DFT results

| Formula | Space group | Case | Functional | Volume [Å³/atom] | lab value |
|---|---|---|---|---|---|
| trigonal Ti6O (titanium oxide) | P-31m | ε_[0001] = +3.6%, uniaxial | LDA | 14.6 | unstrained Ti6O (P-31m): volume 15.43 Å³/atom (diffraction) |
| rhombohedral titanium nitride (TiN) | R3m | - | GGA-PBEsol | 9.4 | TiN (Fm-3m): volume 9.51 Å³/atom (diffraction) |
| tetragonal FrCs4HBr4 | I4/m | - | r²SCAN | 46.9 | - |
| cubic HfV4W intermetallic | F-43m | - | GGA-PBEsol | 14.7 | - |
| beta-silver aluminate | - | ε_[001] = +3%, uniaxial | PET-OMat-S (machine-learned potential) | 13.2 | unstrained AgAlO2 (Pna21): volume 12.73 Å³/atom (diffraction) |
| BaPtCu4 | P-6m2 | - | GGA-PBEsol | 16.7 | - |
| niobium gallium carbide MAX phase | P6_3/mmc | +2.4% (11-20) biaxial strain | OFR2 | 14.7 | - |
| rock-salt gallium nitride | Fm-3m | ε_[001] = +1%, uniaxial | r²SCAN | 9.5 | unstrained GaN (P63mc): volume 11.52 Å³/atom (diffraction) |
| Zr2WTi3 | R-3m | - | r2SCAN+rVV10+SOC | 18.8 | - |
| cubic La3AlO (lanthanum aluminum oxide) | Pm-3m | - | HSE | 25.4 | - |
| cubic tetranickel nitride | - | - | CHGNet 0.3.0 (machine-learned potential) | 10.3 | - |
| rhombohedral GST124 (GeSb2Te4) | R3m | ε_[11-20] = +2%, uniaxial | rVV10 | 33.5 | - |